Ga6P4SbAs (Pm) was studied in DFT (PBEsol), where its formation energy equals -0.30 eV per atom. Within DFT (PBE), In3GaP4 (I422) is found to have a theoretical band gap of 0.00 eV. Experimentally, In0.75Ga0.25P (P63mc) has a band gap of 1.6 eV (nanostructure, 10 K, photoluminescence assigned to band-to-band emission). CaY2FeO6 (R-3) was studied in MACE-MPA-0 (machine-learned potential), where its lowest optical phonon at the zone centre (negative if imaginary) equals 146.6 cm⁻¹. SnGeSi6 (R3m) (at 3 gigapascals) was studied in GFN1-xTB (tight binding), where its lowest optical phonon at the zone centre (negative if imaginary) equals 45.86 cm⁻¹. Within MACE-MPA-0 (machine-learned potential), Ni2CuSn (F-43m) is found to have a volume of 13.4 Å³ per atom. As measured, Ni2CuSn (Fm-3m) has a volume of 13.05 Å³/atom (diffraction). Within r2SCAN meta-GGA, Zr4AgCu (C2/m) (uniaxial strain ∥ [010]: +0.75%) is found to have a volume of 20.4 Å³ per atom. Si2GeO6 (C222) (-2% biaxial strain in the (001) plane) was studied in rigid-ion Morse (force field), where its energy relative to the unstrained cell equals 4.959 meV/atom and its mean in-plane stress, positive in tension equals -2.687 GPa. Within rigid-ion Morse (force field), BaTiO3 (barium titanate) (Pm) (+1% (001) biaxial strain) (remark: doubtful) is found to have a volume of 12.9 Å³ per atom. In experiments on unstrained BaTiO3 (R3m), the volume is 12.84 Å³/atom (diffraction). ScAs (scandium arsenide) (Fm-3m) (fixed ScSb cell) was studied in HSE06 hybrid DFT, where its theoretical band gap equals 0.00 eV. Within MACE-MPA-0 (machine-learned potential), MgZn4O5 (R-3m) is found to have a lowest optical phonon at the zone centre (negative if imaginary) of 75.29 cm⁻¹. YGaAl2N4 (C2/m) (-0.5% uniaxial strain along [100]) was studied in DFT-LDA, where its hole mass (harmonic mean over directions) equals 0.460 m_e, its energy relative to the unstrained cell equals 0.332 meV/atom and its uniaxial stress, positive in tension equals -2.139 GPa. Within PET-OMat-S (machine-learned potential), beta-silicon nitride (uniaxial strain ∥ [0001]: -0.75%) is found to have a volume of 10.6 Å³ per atom. Experiment gives unstrained Si3N4 (P63/m) a volume of 10.42 Å³/atom (diffraction). zinc blende cadmium sulfide was studied in DFT-LDA, where its theoretical band gap equals 0.95 eV. Experiment gives CdS (F-43m) a band gap of 2.42 eV (sphalerite, 298 K). MgCdSe2 (P63mc) was studied in HSE06@PBE, where its theoretical smallest direct gap equals 2.100 eV. Within DFT (PBE), a sheet of In4Se3S (remark: doubtful) is found to have a hole mass (harmonic mean over directions) of 4.292 m_e. Within HSE06@PBE, a sheet of Sb2Se3 (antimony selenide) is found to have an electron affinity of 4.26 eV. SiO2 (silica) (P41212) (at 5 gigapascals) was studied in r2SCAN meta-GGA (remark: doubtful: it includes the strain energy of another functional's geometry), where its enthalpy relative to the P6222 structure equals -17.89 meV/atom. Within PET-OMat-S+D3(BJ) (machine-learned potential), BaSrHfZrO6 (Pmmm) (+0.5% uniaxial strain along [001]) is found to have an energy relative to the unstrained cell of 0.271 meV/atom and a uniaxial stress, positive in tension of 1.178 GPa. Ga3Al2N5 (R3m) (-0.75% (0001) biaxial strain) was studied in r2SCAN meta-GGA, where its volume equals 10.9 Å³ per atom. Within DFT (PBEsol), wurtzite zinc sulfide (P63mc) (initialized in the wurtzite phase) is found to have an energy relative to the P63mc structure of 1.22 meV/atom. Within r²SCAN+rVV10, ScB5P6 (Amm2) (remark: doubtful: it relaxed to a cell whose proportions differ from the given one's by over 8%) is found to have a formation energy of 0.12 eV per atom. BaPbHf2O6 (P4/mmm) (-2% biaxial strain in the (001) plane) was studied in MS2, where its theoretical smallest direct gap equals 3.735 eV. Within r2SCAN meta-GGA, W4MoC5 (Cm) (-3% uniaxial strain along [010]) is found to have a density of states within about 0.2 eV of the Fermi level of 0.141 states/eV per atom, an energy relative to the unstrained cell of 20.07 meV/atom and a uniaxial stress, positive in tension of -20.79 GPa. Within HSE06@PBE, W3MoO12 (Pmm2) (under uniaxial strain of +3% in the [001] direction, other dimensions fixed) is found to have a theoretical band gap of 1.99 eV. Ge4SSe7 (C2) (+0.5% (010) biaxial strain) was studied in HSE06@PBE, where its theoretical smallest direct gap equals 2.752 eV. Within AM05, SiGe (R-3m) is found to have a theoretical smallest direct gap of 0.465 eV. AuGaTe2 (P-6m2) was studied in DFT-LDA, where its volume equals 30.6 Å³ per atom. wurtzite aluminum antimonide (P63mc) was studied in revPBE+D3(BJ), where its theoretical band gap equals 1.14 eV. In the lab, AlSb (zincblende, F-43m) shows a band gap of 1.58 eV (300 K). Within PET-OMAD-S (machine-learned potential), HfPbSi4N8 (Pm) is found to have a lowest optical phonon at the zone centre (negative if imaginary) of -93.05 cm⁻¹. Within DFT (PBE), Sc2InAlGaN5 (Cm) (-1.5% biaxial strain in the (001) plane) is found to have a theoretical band gap of 1.74 eV. Within DFT (PBEsol), a sheet of In2SeS (remark: doubtful) is found to have an ionization energy of 6.31 eV. W2SeTe3 (P-3m1) was studied in PBE+D3(BJ), where its lattice constant a equals 3.435 Å, its lattice constant c equals 26.95 Å, its density equals 10.00 g/cm³, its mean distance to the nearest neighbour equals 2.660 Å, its shortest distance from Te to its first shell of neighbours equals 2.710 Å and its longest distance from Te to its first shell of neighbours equals 2.717 Å.